Relaxed structures from a DFT study of Be on Ga's site in GaP (F-43m)

They can include metastable forms and reference structures, such as a clean host or a free molecule. Learned potentials proposed many of the starting structures, and made any amorphous part.

A periodic cell (BeGa26P27, charge -1), relaxed in r2SCAN with forces of up to 0.11 eV/Å left:
54
Lattice="-8.178 0 8.178 0 8.178 8.178 -8.178 8.178 0" pbc="T T T"
Ga -5.454 2.733 2.724
P -4.089 4.095 4.09
P -6.817 6.819 4.084
P -9.543 9.543 4.085
Ga -8.18 8.182 5.447
Ga -2.724 2.733 5.453
Ga -5.455 5.463 5.453
P -6.813 4.088 6.815
P -9.541 6.816 6.815
P -4.085 6.817 6.817
P -12.269 9.544 6.812
P -6.815 9.541 6.816
P -9.54 12.275 6.817
Ga -8.178 5.452 8.177
Ga -10.908 8.183 8.177
Ga -5.448 8.182 8.179
Ga -13.665 10.872 8.195
Ga -8.178 10.912 8.178
Ga -10.879 13.661 8.203
Be -8.172 16.322 8.182
P -15.086 9.457 9.446
P -9.54 4.09 9.542
P -12.27 6.818 9.539
P -6.814 6.816 9.543
P -9.539 9.542 9.541
P -4.086 9.543 9.545
P -12.271 12.261 9.536
P -6.817 12.275 9.541
P -9.472 15.073 9.469
Ga -10.903 5.461 10.902
Ga -13.662 8.209 10.87
Ga -8.176 8.183 10.909
Ga -16.338 10.873 10.868
Ga -10.908 10.909 10.909
Ga -13.626 13.627 10.906
Ga -8.205 13.661 10.878
Ga -10.878 16.339 10.876
P -9.538 6.817 12.271
P -12.265 9.533 12.27
P -6.811 9.544 12.271
P -14.997 12.263 12.262
P -9.533 12.26 12.274
P -12.266 14.995 12.269
Ga -13.625 10.91 13.626
Ga -10.906 13.626 13.627
Ga -10.868 8.207 13.666
Ga -8.195 10.871 13.668
Ga -16.331 13.661 13.655
Ga -13.656 16.34 13.657
P -12.259 12.261 15.001
P -9.442 9.452 15.094
P -15.062 15.072 15.063
Ga -10.867 10.871 16.34
Ga -13.655 13.66 16.33

A periodic cell (BeGa26P27, charge +1), relaxed in r2SCAN with forces of up to 0.24 eV/Å left:
54
Lattice="-8.178 0 8.178 0 8.178 8.178 -8.178 8.178 0" pbc="T T T"
Ga -5.363 5.441 0.082
Ga -5.492 8.054 2.599
Ga -5.44 2.739 2.732
Ga -0.214 3.06 3.054
P -6.843 6.773 4.046
P -4.053 4.086 4.088
P -9.498 9.508 4.083
Ga -5.363 0.089 5.443
Ga -5.476 5.427 5.422
Ga -2.843 8.206 5.421
Ga -10.813 10.98 5.445
Ga -8.121 8.158 5.458
Ga -5.462 10.901 5.47
Ga -0.038 5.693 5.667
P -6.85 4.05 6.771
P -9.505 6.794 6.792
P -4.156 6.797 6.796
P -6.819 9.549 6.829
P -12.117 9.568 6.777
P -9.522 12.333 6.888
Ga -5.5 2.606 8.042
Ga -2.857 5.418 8.203
Ga -8.135 5.455 8.158
Be -0.43 8.129 8.173
Ga -10.812 8.177 8.171
Ga -5.461 8.18 8.182
Ga -8.156 10.926 8.203
Ga -2.722 10.857 8.163
P -14.947 8.854 8.855
P -9.51 4.078 9.51
P -6.825 6.823 9.546
P -4.1 9.546 9.542
P -12.412 12.171 9.531
P -9.624 14.976 9.487
P -12.117 6.778 9.556
P -9.52 9.563 9.558
P -6.802 12.287 9.563
Ga -5.47 5.478 10.909
Ga -8.157 8.208 10.917
Ga -2.744 8.175 10.872
Ga -10.966 10.888 10.879
Ga -8.251 13.629 10.869
Ga -10.83 5.444 10.963
P -12.399 9.525 12.171
P -9.588 12.231 12.242
P -9.534 6.887 12.311
P -6.797 9.56 12.28
P -12.258 14.992 12.274
P -14.979 12.439 12.448
Ga -8.241 10.859 13.626
Ga -10.895 13.621 13.622
P -9.581 9.453 14.987
P -12.255 12.267 14.997
P -14.792 15.319 15.32

A periodic cell (BeGa63P64, charge -1), relaxed in r2SCAN:
128
Lattice="-10.904 0 10.904 0 10.904 10.904 -10.904 10.904 0" pbc="T T T"
P -4.089 4.089 4.088
P -6.816 6.816 4.088
P -9.543 9.541 4.08
P -12.268 12.266 4.083
Ga -8.185 8.185 5.447
Ga -10.904 10.904 5.443
Ga -13.626 13.626 5.448
Ga -5.453 5.454 5.452
P -6.816 4.089 6.816
P -9.543 6.814 6.814
P -4.089 6.816 6.815
P -12.268 9.54 6.813
P -6.814 9.541 6.814
P -14.994 12.265 6.814
P -9.541 12.267 6.813
P -12.266 14.994 6.813
Ga -8.184 5.449 8.183
Ga -10.906 8.177 8.177
Ga -5.448 8.184 8.184
Ga -13.631 10.902 8.177
Ga -8.177 10.906 8.177
Ga -16.36 13.626 8.182
Ga -10.902 13.631 8.176
Ga -13.625 16.361 8.182
P -9.541 4.082 9.54
P -12.267 6.812 9.541
P -6.814 6.814 9.543
P -14.995 9.54 9.54
P -9.541 9.541 9.541
P -4.081 9.541 9.542
P -17.725 12.267 9.54
P -12.267 12.267 9.54
P -6.813 12.266 9.541
P -14.994 14.994 9.542
P -9.54 14.994 9.54
P -12.267 17.725 9.541
Ga -10.904 5.442 10.903
Ga -13.631 8.177 10.901
Ga -8.178 8.177 10.906
Ga -16.365 10.904 10.903
Ga -10.904 10.904 10.904
Ga -5.443 10.904 10.904
Ga -19.124 13.587 10.923
Ga -13.632 13.631 10.906
Ga -8.177 13.631 10.902
Ga -16.357 16.356 10.913
Ga -10.904 16.365 10.904
Ga -13.591 19.12 10.926
Be -10.903 21.796 10.905
P -20.531 12.184 12.181
P -12.189 20.526 12.187
P -12.267 4.082 12.267
P -14.994 6.814 12.265
P -9.541 6.812 12.267
P -17.727 9.541 12.265
P -12.267 9.54 12.267
P -6.813 9.54 12.268
P -14.995 12.267 12.267
P -9.541 12.267 12.267
P -4.083 12.267 12.268
P -17.733 14.979 12.259
P -12.268 14.994 12.268
P -6.814 14.994 12.266
P -14.982 17.73 12.263
P -9.542 17.726 12.266
Ga -13.625 5.449 13.625
Ga -16.361 8.185 13.623
Ga -10.902 8.177 13.63
Ga -19.124 10.926 13.587
Ga -13.631 10.906 13.631
Ga -8.178 10.902 13.631
Ga -21.789 13.588 13.588
Ga -16.364 13.631 13.631
Ga -10.906 13.631 13.631
Ga -5.449 13.626 13.626
Ga -19.082 16.348 13.63
Ga -13.633 16.36 13.633
Ga -8.184 16.362 13.624
Ga -16.351 19.08 13.632
Ga -10.928 19.121 13.59
Ga -13.592 21.787 13.591
P -12.265 6.814 14.994
P -14.994 9.541 14.994
P -9.541 9.54 14.995
P -17.733 12.258 14.979
P -12.267 12.267 14.995
P -6.814 12.264 14.994
P -20.453 14.979 14.979
P -14.993 14.989 14.994
P -9.542 14.994 14.994
P -17.72 17.716 14.992
P -12.263 17.73 14.981
P -14.982 20.448 14.981
Ga -19.081 13.631 16.348
Ga -13.624 8.184 16.36
Ga -16.356 10.913 16.355
Ga -10.904 10.904 16.366
Ga -13.631 13.63 16.364
Ga -8.183 13.626 16.359
Ga -21.799 16.356 16.355
Ga -16.356 16.354 16.356
Ga -10.913 16.356 16.356
Ga -19.08 19.08 16.36
Ga -13.632 19.079 16.351
Ga -16.356 21.798 16.356
P -12.266 9.541 17.727
P -14.98 12.257 17.733
P -9.54 12.267 17.725
P -17.718 14.989 17.719
P -12.258 14.978 17.733
P -20.449 17.73 17.73
P -14.991 17.716 17.72
P -17.73 20.447 17.73
Ga -13.588 10.926 19.124
Ga -16.348 13.63 19.081
Ga -10.924 13.586 19.125
Ga -13.63 16.347 19.082
Ga -19.08 16.361 19.079
Ga -21.785 19.12 19.121
Ga -16.36 19.079 19.08
Ga -19.12 21.787 19.12
P -17.73 17.73 20.449
P -12.181 12.182 20.532
P -14.979 14.978 20.454
P -20.524 20.526 20.523
Ga -13.588 13.587 21.789
Ga -16.356 16.356 21.799
Ga -19.121 19.121 21.784

A periodic cell (BeGa26P27, charge -1), relaxed in HSE06:
54
Lattice="-8.178 0 8.178 0 8.178 8.178 -8.178 8.178 0" pbc="T T T"
P -4.088 4.096 4.088
P -6.815 6.817 4.075
P -9.542 9.546 4.082
Ga -8.177 8.181 5.443
Ga -2.723 2.732 5.455
Ga -5.455 5.465 5.454
P -6.812 4.084 6.812
P -9.542 6.812 6.812
P -4.076 6.817 6.815
P -12.273 9.545 6.814
P -6.811 9.547 6.812
P -9.539 12.281 6.815
Ga -8.178 5.444 8.179
Ga -10.912 8.18 8.179
Ga -5.443 8.181 8.177
Ga -13.667 10.871 8.201
Ga -8.178 10.915 8.179
Ga -10.875 13.663 8.207
Be -8.173 16.323 8.184
P -15.088 9.457 9.443
P -9.545 4.082 9.545
P -12.28 6.818 9.542
P -6.811 6.813 9.544
P -9.544 9.545 9.546
P -4.081 9.547 9.543
P -12.269 12.262 9.531
P -6.814 12.282 9.54
P -9.471 15.076 9.468
Ga -10.9 5.466 10.901
Ga -13.669 8.217 10.865
Ga -8.179 8.18 10.913
Ga -16.331 10.87 10.865
Ga -10.914 10.913 10.916
Ga -5.457 10.909 10.901
Ga -13.624 13.619 10.911
Ga -8.21 13.663 10.874
Ga -10.876 16.337 10.875
P -9.541 6.818 12.282
P -12.265 9.523 12.268
P -6.813 9.545 12.276
P -15.004 12.261 12.265
P -9.527 12.262 12.273
P -12.265 14.998 12.267
Ga -13.617 10.912 13.619
Ga -10.911 13.619 13.625
Ga -10.864 8.216 13.672
Ga -8.204 10.868 13.671
Ga -16.324 13.664 13.659
Ga -13.658 16.335 13.659
P -12.262 12.26 15.007
P -9.439 9.45 15.096
P -15.065 15.077 15.065
Ga -10.863 10.867 16.33
Ga -13.658 13.664 16.324

A periodic cell (BeGa26P27, net moment 1 μB), relaxed in HSE06 with forces of up to 0.10 eV/Å left:
54
Lattice="-8.178 0 8.178 0 8.178 8.178 -8.178 8.178 0" pbc="T T T"
Be -8.17 8.164 0.005
Ga -5.457 2.746 2.719
P -4.092 4.093 4.088
P -6.823 6.819 4.078
P -9.545 9.542 4.08
Ga -5.458 5.477 5.448
Ga -8.182 8.192 5.445
Ga -2.726 2.743 5.451
P -6.815 4.088 6.809
P -9.546 6.813 6.809
P -4.087 6.817 6.814
P -12.274 9.543 6.81
P -6.814 9.543 6.81
P -9.543 12.275 6.814
Ga -5.492 2.706 8.193
Ga -8.18 5.46 8.174
Ga -10.909 8.193 8.174
Ga -5.452 8.189 8.177
Ga -8.181 10.919 8.174
Ga -10.879 13.674 8.199
P -15.093 9.45 9.439
P -9.544 4.09 9.541
P -12.276 6.819 9.533
P -6.816 6.812 9.543
P -9.544 9.545 9.542
P -4.088 9.542 9.539
P -12.273 12.262 9.529
P -6.822 12.275 9.537
P -9.468 15.076 9.461
Ga -8.161 2.705 10.863
Ga -10.909 5.474 10.899
Ga -5.449 5.456 10.905
Ga -13.668 8.22 10.865
Ga -8.18 8.192 10.907
Ga -2.701 8.173 10.871
Ga -10.916 10.919 10.909
Ga -8.211 13.671 10.874
P -9.541 6.815 12.268
P -12.267 9.528 12.268
P -6.815 9.545 12.268
P -15.005 12.264 12.26
P -9.535 12.258 12.27
P -12.27 14.999 12.265
Ga -13.626 10.92 13.618
Ga -10.911 13.634 13.622
Ga -10.867 8.216 13.665
Ga -5.484 8.175 13.656
Ga -8.202 10.881 13.667
Ga -16.334 13.673 13.656
P -12.263 12.259 14.998
P -9.443 9.445 15.094
P -15.07 15.076 15.068
Ga -10.867 10.882 16.334
Ga -13.66 13.669 16.326

A periodic cell (BeGa26P27, charge +1), relaxed in HSE06 with forces of up to 0.21 eV/Å left:
54
Lattice="-8.178 0 8.178 0 8.178 8.178 -8.178 8.178 0" pbc="T T T"
Ga -5.493 8.056 2.6
Ga -5.448 2.745 2.739
Ga -0.211 3.066 3.055
P -6.847 6.775 4.039
P -4.057 4.098 4.093
P -9.496 9.504 4.072
Ga -5.485 5.432 5.429
Ga -2.845 8.216 5.416
Ga -13.535 8.257 5.443
Ga -10.804 10.983 5.438
Ga -8.119 8.16 5.458
Ga -5.464 10.899 5.471
Ga -0.036 5.7 5.68
P -6.853 4.043 6.774
P -9.503 6.794 6.795
P -4.14 6.793 6.792
P -12.109 9.571 6.763
P -6.819 9.551 6.835
P -9.523 12.342 6.893
Ga -5.497 2.592 8.032
Ga -13.534 5.438 8.245
Ga -2.861 5.413 8.219
Ga -8.127 5.457 8.165
Be -0.439 8.145 8.184
Ga -10.825 8.168 8.171
Ga -5.457 8.171 8.177
Ga -2.729 10.845 8.161
Ga -8.155 10.932 8.205
P -14.947 8.845 8.852
P -9.51 4.069 9.5
P -4.115 9.548 9.548
P -9.527 9.562 9.549
P -12.422 12.155 9.53
P -9.62 14.975 9.486
P -12.127 6.769 9.565
P -6.824 6.832 9.556
P -6.796 12.299 9.558
Ga -5.472 5.47 10.906
Ga -8.163 8.214 10.919
Ga -2.746 8.171 10.863
Ga -10.962 10.89 10.88
Ga -8.252 13.628 10.865
Ga -10.82 5.442 10.961
P -12.402 9.532 12.163
P -9.582 12.233 12.242
P -9.53 6.887 12.32
P -6.796 9.555 12.289
P -12.26 14.99 12.266
P -14.985 12.449 12.461
Ga -8.245 10.856 13.626
Ga -10.892 13.621 13.618
P -9.581 9.452 14.984
P -12.248 12.261 14.99
P -14.78 15.332 15.334

A periodic cell (BeGa26P27, charge -1), relaxed in DD-RSH-CAM:
54
Lattice="-8.178 0 8.178 0 8.178 8.178 -8.178 8.178 0" pbc="T T T"
P -4.088 4.097 4.088
P -6.814 6.817 4.074
P -9.542 9.547 4.081
Ga -8.177 8.181 5.442
Ga -2.723 2.732 5.455
Ga -5.455 5.465 5.454
P -6.811 4.083 6.811
P -9.542 6.812 6.812
P -4.075 6.817 6.814
P -12.274 9.546 6.814
P -6.811 9.547 6.812
P -9.539 12.282 6.814
Ga -8.178 5.443 8.179
Ga -10.912 8.179 8.179
Ga -5.442 8.181 8.177
Ga -13.669 10.869 8.203
Ga -8.178 10.915 8.179
Ga -10.874 13.664 8.209
Be -8.173 16.322 8.184
P -15.093 9.452 9.438
P -9.545 4.082 9.546
P -12.281 6.818 9.543
P -6.811 6.813 9.544
P -9.544 9.546 9.546
P -4.081 9.547 9.543
P -12.269 12.262 9.529
P -6.814 12.284 9.54
P -9.468 15.081 9.463
Ga -10.9 5.466 10.901
Ga -13.671 8.218 10.863
Ga -8.179 8.18 10.914
Ga -16.329 10.868 10.863
Ga -10.914 10.913 10.917
Ga -5.457 10.91 10.9
Ga -13.624 13.618 10.912
Ga -8.212 13.665 10.872
Ga -10.874 16.336 10.873
P -9.542 6.818 12.283
P -12.265 9.521 12.268
P -6.813 9.546 12.277
P -15.006 12.261 12.265
P -9.525 12.262 12.273
P -12.265 15 12.267
Ga -13.617 10.912 13.619
Ga -10.911 13.618 13.624
Ga -10.862 8.217 13.674
Ga -8.205 10.865 13.673
Ga -16.323 13.666 13.661
Ga -13.659 16.334 13.66
P -12.262 12.26 15.009
P -9.434 9.444 15.101
P -15.069 15.082 15.069
Ga -10.861 10.865 16.329
Ga -13.66 13.666 16.322

A periodic cell (BeGa26P27, net moment 1 μB), relaxed in DD-RSH-CAM with forces of up to 0.17 eV/Å left:
54
Lattice="-8.178 0 8.178 0 8.178 8.178 -8.178 8.178 0" pbc="T T T"
Ga -5.46 2.745 2.719
P -4.093 4.098 4.083
P -6.818 6.817 4.072
P -9.546 9.547 4.079
Ga -2.727 2.748 5.449
Ga -5.458 5.477 5.45
Ga -8.181 8.19 5.439
P -6.816 4.085 6.81
P -9.545 6.816 6.811
P -4.08 6.816 6.814
P -12.274 9.546 6.809
P -6.818 9.543 6.81
P -9.541 12.28 6.813
Ga -5.494 2.703 8.198
Ga -8.182 5.458 8.175
Ga -10.916 8.19 8.175
Ga -5.447 8.192 8.173
Ga -8.181 10.922 8.176
Ga -10.878 13.672 8.205
Be -8.167 16.331 8.185
P -15.107 9.444 9.424
P -9.547 4.083 9.54
P -12.282 6.817 9.538
P -6.816 6.816 9.538
P -9.546 9.542 9.539
P -4.085 9.544 9.541
P -12.274 12.26 9.531
P -6.818 12.28 9.536
P -9.467 15.084 9.458
Ga -8.157 2.703 10.86
Ga -10.904 5.478 10.898
Ga -5.453 5.457 10.904
Ga -13.674 8.228 10.859
Ga -8.183 8.19 10.908
Ga -2.701 8.172 10.873
Ga -10.915 10.918 10.911
Ga -8.214 13.673 10.871
P -9.542 6.818 12.279
P -12.269 9.523 12.265
P -6.816 9.542 12.272
P -15.002 12.259 12.26
P -9.532 12.26 12.27
P -12.269 14.995 12.264
Ga -13.623 10.918 13.62
Ga -10.911 13.632 13.624
Ga -10.865 8.227 13.671
Ga -8.207 10.878 13.669
Ga -16.326 13.674 13.656
Ga -13.659 16.349 13.655
P -12.264 12.259 15.003
P -9.43 9.437 15.105
P -15.074 15.085 15.07
Ga -10.864 10.876 16.327
Ga -13.661 13.674 16.321

A periodic cell (BeGa26P27, charge +1), relaxed in DD-RSH-CAM with forces of up to 0.14 eV/Å left:
54
Lattice="-8.178 0 8.178 0 8.178 8.178 -8.178 8.178 0" pbc="T T T"
Ga -5.501 8.052 2.595
Ga -5.446 2.745 2.737
Ga -0.192 3.061 3.051
P -6.847 6.775 4.044
P -4.05 4.092 4.088
P -9.489 9.5 4.067
Ga -5.478 5.427 5.423
Ga -2.852 8.207 5.412
Ga -13.536 8.259 5.444
Ga -10.793 10.983 5.435
Ga -8.119 8.159 5.461
Ga -5.463 10.9 5.471
Ga -0.033 5.718 5.695
P -6.85 4.046 6.771
P -9.505 6.792 6.793
P -4.152 6.796 6.797
P -12.104 9.573 6.763
P -6.817 9.553 6.833
P -9.516 12.344 6.893
Ga -5.505 2.586 8.031
Ga -2.868 5.407 8.212
Ga -8.128 5.454 8.163
Be -0.456 8.148 8.186
Ga -10.819 8.172 8.171
Ga -5.461 8.175 8.183
Ga -2.725 10.846 8.157
Ga -8.153 10.928 8.206
Ga -13.534 5.44 8.253
P -14.961 8.836 8.842
P -9.504 4.065 9.498
P -4.11 9.551 9.545
P -12.433 12.155 9.527
P -9.624 14.974 9.477
P -12.117 6.775 9.566
P -6.826 6.827 9.554
P -9.525 9.566 9.556
P -6.8 12.299 9.561
Ga -5.474 5.469 10.91
Ga -8.157 8.216 10.919
Ga -2.745 8.169 10.862
Ga -10.97 10.888 10.878
Ga -8.254 13.634 10.863
Ga -10.811 5.44 10.962
P -12.412 9.526 12.161
P -9.581 12.228 12.234
P -9.524 6.891 12.319
P -6.797 9.563 12.29
P -12.259 14.989 12.269
P -14.986 12.463 12.476
Ga -8.249 10.855 13.631
Ga -10.888 13.616 13.615
P -9.584 9.443 14.981
P -12.25 12.267 14.992
P -14.779 15.341 15.345
